Simulation summary

compound & symmetry & system & theory & result & measured \\
\hline
Sm2CoAlO6 & R-3 & temperature: 300 & r2SCAN+U & maximum directional κ$_L$ at 300 K from the r2SCAN+U phonon Boltzmann transport equation 4.86 W/mK; orientation-averaged κ$_{ph}$ at 300 K with all elements monoisotopic (Boltzmann transport, r2SCAN with a Hubbard U correction) 4.16 W/mK; Γ$_{4ph}$/Γ$_{total}$ of heat-carrying phonons at 300 K (r2SCAN+U, BTE) 17 %; phonon mean free path at 50% cumulative lattice thermal conductivity at 300 K (BTE, r2SCAN+U) 14.8 nm & - \\
Mg2CuAl3 & P63/mmc & - & DFT-r2SCAN & flat-surface solar absorptance 22 %; −ε$_1$/ε$_2$ at 250 nm 2.08; reflectance R at λ = 250 nm 75 %; T$_{vis}$ (daylight, 10 nm thick film) 13 % & - \\
Zr$_5$Sn$_3$ & P6$_3$/mcm & - & a learned potential, at 300 K with vibrations, on a structure that the potential relaxed and DFT didn't & mean atomic volume at T = 300 K from a machine-learned force field with lattice vibrations 22.39 Å^3/atom & - \\
Ba$_2$HgTeF$_4$ & P3m1 & - & rev-vdW-DF2 & E$_f$ -2.93 eV atom⁻¹ & - \\
SrGa$_2$Br$_5$Cl & P2$_1$2$_1$2$_1$ & - & r2SCAN+rVV10 & ρ 4.14 g/cc; E$_{hull}$ (compound itself excluded from the hull) 5 meV/atom; atomisation energy per atom 3.32 eV atom⁻¹ & - \\
TmHg$_3$ & P6$_3$/mmc & - & PBEsol, Reuss's bound at 300 K & PBEsol-calculated K$_{Reuss}$ at 300 K 70.6 GPa & - \\
CaAl$_2$S$_4$ & I$\bar{4}$ & - & r2SCAN+rVV10 & magnetization M 0.00 Bohr magnetons per atom & - \\
Li$_2$CuSiP & Imm2 & - & DFT-r2SCAN & highest Γ-point phonon frequency without LO–TO splitting 520 cm^-1; frequency of the lowest-lying optical mode 152 cm^-1; phonon ω$_{rms}$ 290 cm^-1 & - \\
VAuBe$_4$ & P$\bar{3}$m1 & - & DFT-r2SCAN & E$_f$ -0.20 eV atom⁻¹ & - \\
ordered Ba$_{0.5}$Ca$_{0.5}$F$_2$ & Cmc2$_1$ & - & DFT-r2SCAN & volume per atom 17.6 Å^3/atom & - \\
KZn4P3 & R-3m, #166 & - & r2SCAN, of the electrons alone, at long wavelengths & refractive index 3.019; linear birefringence 0.590 & - \\
LiSrWN$_3$ & Cc & - & DFT-r2SCAN & magnetization M 0.00 Bohr magnetons per atom & - \\
ordered GaBr$_{1.5}$Cl$_{0.5}$ & Cm & - & r2SCAN+D4 & magnetization M 0.00 Bohr magnetons per atom & - \\
Ag$_3$GaBr$_2$Cl$_4$ & P31m & - & r2SCAN+D4 & E$_f$ -0.80 eV atom⁻¹ & - \\
ordered Hf$_{0.5}$Zr$_{0.5}$OSe & R3 & - & DFT-r2SCAN & calculated Kane energy at the minimum direct band gap 0.03 eV & - \\
Ba$_2$PtBi$_2$ & Immm & wavelength: 633, thickness: 10 & DFT-PBEsol & spectrally averaged (400–700 nm) volume-normalised absorption of a small nanosphere in water 14.9 μm² per μm³; spectrally averaged (700–1350 nm) volume-normalised absorption of a small nanosphere in water 3.9 μm² per μm³; mean imaginary relative permittivity ε″ due to interband transitions in the 800–2500 nm range 15.1 & - \\
K2AgAs & Cmcm & - & vdW-DF3-opt2 & volume per atom 29.1 Å^3/atom & K2AgAs (C2221): volume 29.86 Å³/atom (diffraction) \\
Rb$_2$H & R$\bar{3}$m & - & r2SCAN+rVV10 & ρ 2.19 g/cc; E$_{hull}$ (compound itself excluded from the hull) 69 meV/atom; atomisation energy per atom 1.45 eV atom⁻¹; total DOS at the Fermi energy 0.31 per eV per atom & - \\
LaZn$_2$In$_4$ & Cmmm & - & DFT-PBEsol & E$_f$ -0.21 eV atom⁻¹ & - \\
hafnon (HfSiO$_4$) & - & - & DFT-HSE06 & volume per atom 10.8 Å^3/atom & volume 10.73 Å³/atom (diffraction) \\
Ru2PdBe2 & I4/mmm & - & anisotropic Eliashberg theory in PBEsol & T$_c$ (aniso. Eliashberg) 1.6 K & - \\
W$_2$MoS$_6$ & Cm & - & r2SCAN+D4 & ρ 6.65 g/cc; E$_{hull}$ (compound itself excluded from the hull) -2 meV/atom & - \\
Zr2MoRu & Fm-3m & wavelength: 633, thickness: 10 & DFT-r2SCAN & spectrally averaged (700–1350 nm) volume-normalised absorption of a small nanosphere in water 5.7 μm² per μm³; mean imaginary relative permittivity ε″ due to interband transitions in the 800–2500 nm range 32.8 & - \\
Tl$_2$CdSiSe$_4$ & I$\bar{4}$2m & - & r2SCAN+rVV10 & volume per atom 26.6 Å^3/atom & - \\